DFT results

HLE16 gives AuSnAs [R3m] a calculated Eg of 0.48 eV.
r²SCAN predicts that GaAl3Sb3As [Pmm2] has a calculated Eg of 0.87 eV.
LDA predicts that MgPtPdSn [F-43m] has a calculated Eg of 0.00 eV.
HSE predicts that Ta5Mo2 [R-3m] has a calculated Eg of 0.00 eV.
HSE predicts that Rb2SeO2F4 [I4/mmm] has a calculated Eg of 5.38 eV.
HSE12s+SOC gives ordered Ga1.5Al0.5NSb [R3m] a calculated Eg of 0.00 eV.
r2SCAN+SOC predicts that ordered Cd0.5Zn0.5Sc [P4/mmm] has a calculated Eg of 0.00 eV.
SCAN predicts that Ge7S2SeTe4 [R3m] has a calculated Eg of 0.29 eV.
GGA-PBEsol gives LaYO2Se [I4mm] a calculated Eg of 2.37 eV.
r²SCAN gives BaMg4Ga2Si [P4/mmm] a calculated Eg of 0.00 eV.
HSE12 gives LiAgZnIn [F-43m] a calculated Eg of 0.00 eV.
HSE predicts that wolframite-type nickel molybdate (-2% biaxial strain in the (001) plane) (remark: not the ground state) has a calculated Eg of 2.88 eV. Experimentally, unstrained NiMoO4 (P2/c) has a band gap of 1.7 eV (polycrystal, 295 K, optical reflectance edge).
HSE gives orthorhombic yttrium indium oxide a calculated Eg of 4.30 eV. Experiment gives YInO3 (P63cm) a band gap of 3.8 eV (powder, diffuse reflectance edge).
HISS gives Al4N3P [Pm] (+1.5% biaxial strain in the (001) plane) a calculated Eg of 2.14 eV.
HSE gives ordered Al0.75Ga0.25P0.25As0.5Sb0.25 [P1] a calculated Eg of 1.69 eV.
HSEsol predicts that Pt2As [I4/mmm] has a calculated Eg of 0.00 eV.
r²SCAN gives PbMnF6 [R-3] a calculated Eg of 2.87 eV.
GGA-PBEsol gives Sc6Bi2SbS3 [C2/m] (-0.8% uniaxial strain along [010]) a calculated Eg of 0.00 eV.
revM11 predicts that Sr3SeTe2 [P-3m1] has a calculated Eg of 7.13 eV.
HSE gives ordered In0.6Al0.4As0.2Sb0.8 [R3m] a calculated Eg of 0.33 eV.
LDA gives ordered Mg0.5Cd0.5ZnZr [Imma] a calculated Eg of 0.00 eV.
mBJ gives CaPb2SnTe4 [P2/m] (-1.2% uniaxial strain along [001]) a calculated Eg of 0.83 eV.
HLE16 gives gallium monoxide (GaO) [Immm] (at 4 GPa) a calculated Eg of 2.74 eV.
PBEsol+DMFT gives layered LiCrO2 [R-3m] a calculated Eg of 2.85 eV.
HSE predicts that anhydrite (calcium sulfate) [Cmcm] (+1.6% uniaxial strain along [100], other dimensions held) has a calculated Eg of 8.02 eV.
HSE predicts that ordered GaP0.5As0.5 [P3m1] (+3.38% shear strain between [11-20] and [1-100]) has a calculated Eg of 1.44 eV. In the lab, unstrained GaP0.5As0.5 (alloy, F-43m) shows a band gap of 2.0 eV (300 K).
M06-2X gives In2SnS [I-42d] (-1.5% biaxial strain in the (001) plane) a calculated Eg of 2.53 eV.
r2SCAN+SOC gives YPt3P [P4mm] (-3% biaxial strain in the (001) plane, other dimensions held) a calculated Eg of 0.00 eV.
OFR2 predicts that RuSi2 [Fm-3m] has a calculated Eg of 0.00 eV.
HSE06+D3(BJ) predicts that WSeTe [C2/m] (-3% biaxial strain in the (100) plane) has a calculated Eg of 0.00 eV.
HSE gives Hg3PI3 [Pm] a calculated Eg of 1.47 eV.
HSE03+SOC predicts that PtAlSi [P4/nmm] (on the lattice of PtGaSi) has a calculated Eg of 0.00 eV.